DFT results

| formula | symmetry | system | functional | remark | result | expt. |
|---|---|---|---|---|---|---|
| (110)-oriented MnFe2Ni3 surface | Pmmm, orthorhombic | 8.1 Å thick | DFT-r2SCAN | doubtful: it includes the strain energy of another functional's geometry | E_surf 1.97 J m⁻² | - |
| ordered InTe0.5Se0.25S0.25 | Cm, monoclinic | 2D sheet, 2-layer | HSE06@PBE | - | calculated bandgap 1.28 eV | - |
| AgCd | Pm-3m, cubic | neutral Cd vacancy (VCd), Ag-rich environment, 32 atoms per supercell | DFT-PBEsol | - | defect formation enthalpy ΔHf 1.02 eV | - |
| GeSi2N4 | R3m | neutral N vacancy (site 3 of 4), 28-atom cell, from the pure elements | RPBE | doubtful: it includes the strain energy of another functional's geometry | defect formation enthalpy ΔHf 3.90 eV | - |
| Hf5C4N | R-3m, rhombohedral | neutral O interstitial defect (O(i)), 30-atom supercell | DFT-r2SCAN | - | maximum displacement of a host atom from its unrelaxed position 0.246 Å | - |
| hexagonal TaSi2 | - | - | DFT-PBEsol | doubtful: it includes the strain energy of another functional's geometry | formation energy -0.58 eV/atom | formation enthalpy = -28.5 kcal/mol (hexagonal, 298 K) |
| CdZn4O5 | Cm | - | HSE06@PBE | - | calculated maximum bandgap in the neighbourhood of the Fermi energy 1.623 eV; calculated electronic gap between occupied and empty levels 1.623 eV | - |
| (001)-oriented rocksalt InN surface | - | 20.9 Å thick | DFT (LDA) | doubtful | electronic density of states near the Fermi level (within about 0.2 eV) 0.062 states/eV per atom | - |
| (11-20)-oriented MnNiSeTe surface | P3m1, trigonal | 3.9 Å thick | DFT-PBE | doubtful | average distance from each atom to its closest neighbor 2.464 Å; z_max − z_min of the slab's atomic positions 2.779 Å; smallest interatomic separation 2.392 Å | - |
| (100)-oriented ordered PdGe0.5Si0.5 surface | Pmn2_1, orthorhombic | 5.2 Å thick | DFT (LDA) | - | WF 4.81 eV | - |
| ordered W0.25Mo0.75Se0.5Te1.5 | P3m1, trigonal | neutral Se-on-Te antisite (SeTe) (site 5 of 6), 36-atom supercell | r2SCAN+rVV10 | - | average outward displacement of the defect's nearest neighbors -0.073 Å; maximum displacement of a host atom from its unrelaxed position 0.074 Å | - |
| In3NPSb | P3m1 | neutral P vacancy, 24-atom cell, from the pure elements | DFT-PBEsol | - | defect formation enthalpy ΔHf 1.35 eV | - |
| ordered Mg0.25Cd0.25Hg0.5Br2 | - | 2D sheet | PW91 | doubtful: it includes the strain energy of another functional's geometry | mixing energy relative to isostructural CdHgBr4 and MgHgBr4 sheets 0.961 meV atom⁻¹ | - |
| Li4Mg4AsP3 | P-43m | - | PBEsol+D3(BJ) | - | reciprocal of the direction-averaged inverse hole effective mass 0.349 m_e | - |
| PbBrI | R3m, rhombohedral | 2D sheet, 3-layer | DFT-PBE | doubtful | E_vac − E_VBM 6.18 eV | - |
| MgAg2Al | Fm-3m | neutral Ag vacancy, 32-atom cell | DFT-PBE | - | average outward displacement of the defect's nearest neighbors -0.096 Å; maximum displacement of a host atom from its unrelaxed position 0.199 Å | - |
| GaAlS3 | C2/m | (100) surface, 15.1 Å film | DFT-PBEsol | - | average distance from each atom to its closest neighbor 2.287 Å; z_max − z_min of the slab's atomic positions 13.09 Å; smallest interatomic separation 2.235 Å | - |
| (010)-oriented Sn2Sb2Se5 surface | Cm, monoclinic | 8.9 Å thick | DFT-r2SCAN | - | E_vac − E_VBM 4.78 eV | - |
| Mn6Ni16P7 | Fm-3m, cubic | - | DFT-PBEsol | - | length of lattice vector a 10.84 Å | a = 11.031 Å (diffraction) |
| ordered Sn0.5Ge0.5Sb2Te4 | C2/m, monoclinic | 2D sheet, 2-layer | HSE06@PBE | - | electron affinity (EA) 4.07 eV | - |
| (001)-oriented PbGeO3 surface | C2/m, monoclinic | 13.4 Å thick | DFT (LDA) | - | E_vac − E_VBM 5.72 eV | - |
| Hf2ZrSeS5 | - | 2D sheet | DFT-HSE06 | doubtful: it includes the strain energy of another functional's geometry | mixing energy relative to isostructural Hf3SeS5 and Zr3SeS5 sheets 0.420 meV atom⁻¹ | - |
| CoNiSi4 | - | (11-20)-cut slab, parent-cubic {110} orientation, with a thickness of about 9 Å | DFT-PBE | - | WF 4.97 eV | - |
| YScCo4B4 | P4/mmm, tetragonal | substitutional Zr impurity at the Y site (ZrY), 1 out of 4 | DFT-PBE | - | substitutional energy 0.08 eV | - |